Calculated properties

orthorhombic N5Ta3 / optB88-vdW (remark: doubtful: it includes the strain energy of another functional's geometry) / formation energy -1.5 eV per atom [measured: formation enthalpy = -849.8 kJ/mol (powder, high-temperature oxide melt drop solution calorimetry)]
ordered Sn0.2Si0.8C (space group #8), P_C (site 3 of 5), 1 in 15 / PBEsol / lattice constant a 10.67 Å / lattice constant b 3.191 Å / lattice constant c 7.891 Å / mean distance from the doped site to its 2 nearest neighbours 2.166 Å / change in volume per atom 3.397 %
Al2As3Ga3P2(100) surface (space group #44), 6.0 Å film / PBEsol+D3(BJ) / electron affinity 5.0 eV
SnAlInGeO6 (space group R3) / PBEsol / volume 12 Å³ per atom
CuPt-ordered InAs0.5Sb0.5(11-20) surface (space group #160), 8.9 Å film / PBEsol / ionization potential 4.7 eV
HgSeTeZn(11-20) surface (space group #156), 8.6 Å film / HSE06 / electron affinity 4.0 eV
Ge3PbSe6Sn2, 2D form / PBEsol (remark: doubtful) / electron affinity 3.8 eV
Al2NiRu(110) surface (space group #123), 10.5 Å film / WC / density of states within about 0.2 eV of the Fermi level 0.556 states/eV per atom
Cl4K2Pt (space group #123), S_Cl, 1 in 16 / PBEsol / net spin moment of the cell 1 μB / largest spin moment on one atom 0.304 μB
Pb4Se5Sn (space group #166), I_Se (site 2 of 3), 1 in 20 / r2SCAN (remark: doubtful: it includes the strain energy of another functional's geometry) / substitution energy 0.7 eV
Cu3Se2 (space group #8), Li_Cu (7-fold site), 1 in 18 / PBEsol / lattice constant a 8.716 Å / lattice constant b 8.894 Å / lattice constant c 4.371 Å / mean distance from the doped site to its 7 nearest neighbours 2.548 Å / change in volume per atom 0.421 %
wurtzite MgO(10-10) surface (space group #186), 5.7 Å film / r2SCAN / electron affinity 2.3 eV [measured: MgO (Fm-3m): electron affinity = 0.85 eV]